1. monoclinic Nb₄Na₂O₁₁ (#8): r2SCAN meta-GGA formation energy per atom -2.79 eV per atom
2. AgI (Fm-3m): r2SCAN+rVV10 calculated minimum direct energy gap 3.11 eV; vs measured: AgI (P63mc): band gap = 2.8 eV
3. orthorhombic AlMnF₅ (#63): r2SCAN+U+rVV10 calculated E_g 4.79 eV
4. orthorhombic RbH₂SBr (#51): r2SCAN+rVV10 formation energy per atom -0.87 eV per atom
5. epsilon-FeO(OH) (Pmn21): r2SCAN+U largest altermagnetic splitting between spin-up and spin-down bands 0.43 eV, average altermagnetic spin splitting 0.089 eV, E(lowest non-altermagnetic order) − E(lowest altermagnetic order) 43.9 meV per magnetic atom
6. orthorhombic BeLiBr₃ (#36): GGA-PBE calculated minimum direct energy gap 4.59 eV
7. orthorhombic GaAuLa (#62): r2SCAN meta-GGA formation energy per atom -0.86 eV per atom
8. orthorhombic NiCr₂B₂ (#71): r2SCAN meta-GGA largest atomic magnetic moment 1.89 μB, saturation magnetisation μ_0M_s 0.00 T, ferromagnetic stabilization energy relative to the lowest competing magnetic order -146 meV per magnetic atom
9. tetragonal PtIr₂Hf (#123): GGA-PBE ρ 19.90 g/cm3, energy of cohesion 7.52 eV per atom, density of states at the Fermi energy 0.46 per eV per atom
10. tetragonal ordered AlSb₀.₇₅As₀.₂₅ (#121): HSE06 hybrid DFT calculated minimum direct energy gap 1.67 eV
11. hexagonal Au₂CaNaSi₂ (#187), no spin: r2SCAN meta-GGA ρ 7.36 g/cm3, energy of cohesion 3.72 eV per atom, density of states at the Fermi energy 0.20 per eV per atom
12. orthorhombic TiMn₃O₂N₂ (#31): r2SCAN+rVV10 ρ 4.57 g/cm3, formation energy ΔE_cp relative to the most competing phases 93 meV atom⁻¹, energy of cohesion 5.42 eV per atom